First-principles data

Within HSE06, TiIr (P4/mmm) (+1.6% uniaxial strain along [110], other dimensions held) is found to have a calculated bandgap of 0.00 eV. When unstrained TiIr (phase not stated) is measured, the band gap is 0 eV (a metal, no gap).
Fe1 Mo1 Ti6 (I4/mmm) (+1.5% uniaxial strain along [001]) was studied in rMS-RPBEl, where its calculated bandgap equals 0.00 eV.
Within r2SCAN0, Ba1 Fe1 O8 S2 (P-3m1) (+1.5% uniaxial strain along [0001], other dimensions held) is found to have a calculated bandgap of 5.20 eV.
bcc SF6 was studied in HSE06+D3, where its calculated bandgap equals 9.32 eV.
C1 Ca4 Mn4 N3 P4 (I4mm) was studied in HSE06, where its calculated bandgap equals 0.00 eV.
Within DD-r2SCANH, Al1 Cl1 S1 (R3m) is found to have a calculated bandgap of 6.11 eV.
Cs1 Ir1 S2 (P6_3/mmc) was studied in SCAN, where its calculated bandgap equals 1.56 eV.
Within PBEsol, CuZnHgBSe4 (I-4) is found to have a calculated bandgap of 0.29 eV.
Within PBEsol, Fe1 Mn1 Sn1 (Pnma) (-3.6% biaxial strain in the (001) plane) is found to have a calculated bandgap of 0.00 eV.
Ba1 Bi1 Cu1 Te3 (Cmcm) was studied in r2SCAN, where its calculated bandgap equals 0.96 eV.
Within HSE06+D3, Mo3 Se4 Te2 (P3m1) (at 1 GPa) is found to have a calculated bandgap of 0.92 eV.
Within vdW-DF, NbS2 (P-6m2) is found to have a calculated bandgap of 0.00 eV. In experiments on NbS2 (P63/mmc), the band gap is 0 eV (a metal, no gap).
Cr1 Hf3 N4 (R-3m) was studied in HSE06, where its calculated bandgap equals 0.00 eV.
Be3 Hg2 Se3 Te2 (Cm) (-1% uniaxial strain along [010]) was studied in GW (G₀W₀@r2SCAN), where its calculated bandgap equals 1.37 eV.
Within PBEsol+DMFT, Cu4As6N12O (I-43m) is found to have a calculated bandgap of 3.31 eV.
Within HSE06, Mg3VO4 (Cmmm) is found to have a calculated bandgap of 3.23 eV.